Ga2S2Te (No. 109) was studied in LAK, where its calculated lowest direct bandgap equals 2.852 eV.

GeN8Si2Ti3 (No. 8) (under 10 GPa pressure) was studied in SCAN+rVV10, where its calculated band gap equals 1.37 eV.

Within r2SCAN meta-GGA, CrFe3Nb4 (No. 123) is found to have a density of states within about 0.2 eV of the Fermi energy of 0.777 states/eV per atom, a DOS spin polarization near EF of 27.76 % and a largest local magnetic moment (spin contribution) of 2.007 Bohr magnetons.

NOSb (No. 24) (uniaxial strain ε = -1.5% along [001]) was studied in HLE17, where its hole effective mass (harmonic mean over directions) equals 4.762 m_0.

Within GGA-PBEsol, MnNiO7V2 (No. 5) (-4.5% [001] uniaxial strain, lateral dimensions fixed) (remark: not the ground state) is found to have a magnetic moment of 0.63 μB/atom.

HfSSe7Sn3 (No. 8) (uniaxial strain ε = -0.5% along [010]) was studied in HISS, where its calculated band gap equals 0.70 eV.

Within GGA-PBEsol, Al3Cu7Ru2 (No. 119) is found to have a magnetic moment of 0.02 μB/atom.

Within SevenNet-l3i5 (machine-learned potential), IrTa (No. 51) is found to have an atomic volume of 16.2 A^3/atom. Experimentally, it has a volume of 15.47 Å³/atom (diffraction).

Rh4NiPtAl6 (P4/mmm) was studied in PET-OMat-S (machine-learned potential), where its atomic volume equals 13.5 A^3/atom.

Within GGA-PBEsol, Ti2NbPt3 (Amm2) is found to have a density of states within about 0.2 eV of the Fermi energy of 0.841 states/eV per atom.

RuNi2Al3 (P-3m1) was studied in r2SCAN meta-GGA, where its atomic volume equals 12.3 A^3/atom.

thortveitite-type manganese(II) pyroarsenate (AFM, alternating (001) planes) was studied in optPBE-vdW, where its largest local magnetic moment (spin contribution) equals 4.474 Bohr magnetons.

Within r2SCAN meta-GGA, Ce2Ir3PdSi4 (P-4m2) (remark: doubtful: the average over energy may be far from the value at the Fermi level itself, and can even change the other way) is found to have a density of states within about 0.2 eV of the Fermi energy of 0.778 states/eV per atom.

Cd4Co (No. 72) was studied in HSE06 hybrid DFT, where its magnetic moment equals 0.29 μB/atom.

Within optB88-vdW, Mo3Ti (No. 166) is found to have a density of states within about 0.2 eV of the Fermi energy of 0.798 states/eV per atom and a Fermi-surface average of vF of 5.474 10⁵ m/s.

C5H6N2O5 (P-1) (-1.2% biaxial strain in the (001) plane) was studied in r2SCAN+rVV10, where its atomic volume equals 8.6 A^3/atom. When unstrained C5H6N2O5 (P-1) is measured, the volume is 9.51 Å³/atom (298 K, diffraction).

MgPbSe6Sn4 (No. 10) was studied in PET-OMat-S (machine-learned potential), where its Voigt–Reuss–Hill shear modulus equals 23.64 GPa, its aggregate Young's modulus Y (VRH) equals 60.86 GPa, its νH equals 0.287, its longitudinal sound speed in the polycrystalline material equals 3.630 km s⁻¹, its transverse acoustic velocity vT in polycrystalline form equals 1.984 km s⁻¹ and its elastic Debye temperature θD equals 219.1 K.

Within HSE06+D3(BJ), HfS4Ti (No. 164) is found to have a calculated band gap of 0.89 eV.

BiPTe (No. 62) was studied in GGA-PBEsol (remark: without LO-TO splitting), where its highest-frequency Γ mode without LO–TO splitting equals 331 cm-1.

Within MACE-MPA-0 (machine-learned potential), BGaO4Pb (No. 62) is found to have an atomic volume of 13.0 A^3/atom. Experimentally, it has a volume of 12.14 Å³/atom (299 K, diffraction).

Within r2SCAN meta-GGA, BiCaSbZn (No. 139) is found to have a theoretical density of 6.722 g/cm3, a mean nearest-neighbour (NN) spacing of 3.011 Å, an a of 4.426 Å, a c lattice constant of 22.00 Å and an average of the 12 shortest interatomic distances from the Ca site of 3.473 Å.

MnGe (P6/mmm) was studied in GGA-PBEsol, where its transverse acoustic velocity vT in polycrystalline form equals 3.532 km s⁻¹ and its elastic Debye temperature θD equals 478.0 K.

Ac2HfN2S2 (I4/mmm) (+3% uniaxial strain along [001]) was studied in MN15-L, where its calculated band gap equals 1.36 eV.

Within DD-RSH-CAM, Al5As4InP2 (No. 156) (under 1 GPa pressure) is found to have a calculated lowest direct bandgap of 1.970 eV.

CaCu3SiGe3O12 (R-3) was studied in rSCAN, where its magnetic moment equals 0.15 μB/atom.

skippenite (Bi2Se2Te) was studied in GFN1-xTB (tight binding), where its atomic volume equals 27.3 A^3/atom. In the lab, it shows a volume of 29.43 Å³/atom (diffraction).

Within PET-MAD-S 1.6 (machine-learned potential), HfZr2Pd4As4 (Pm) (+2.25% uniaxial strain along [001]) is found to have an atomic volume of 18.3 A^3/atom.

CaGaLaSn (No. 38) was studied in HSE06 hybrid DFT, where its density of states within about 0.2 eV of the Fermi energy equals 0.369 states/eV per atom, its Fermi-surface average of vF equals 4.007 10⁵ m/s, its Voigt–Reuss–Hill shear modulus equals 32.32 GPa, its aggregate Young's modulus Y (VRH) equals 79.78 GPa, its νH equals 0.234 and its longitudinal sound speed in the polycrystalline material equals 4.246 km s⁻¹.

Ba4Mg4AlGa3 (I4mm) (+1.5% uniaxial strain along [110], other dimensions held) was studied in PET-OMat-S (machine-learned potential), where its strain energy equals 1.078 meV per atom and its axial stress under uniaxial loading (tensile positive) equals 0.723 GPa.

Within AM05, Li5MnPt6 (Immm) (no spin) is found to have a density of states within about 0.4 eV of the Fermi energy of 0.747 states/eV per atom.

Cd4Pb2Se3Te3 (No. 8) was studied in HSE06 hybrid DFT, where its electron band mass equals 0.35 m_0.

Within GGA-PBEsol, Ta3Ag (Cmmm) (at 8 GPa) is found to have an atomic volume of 16.7 A^3/atom.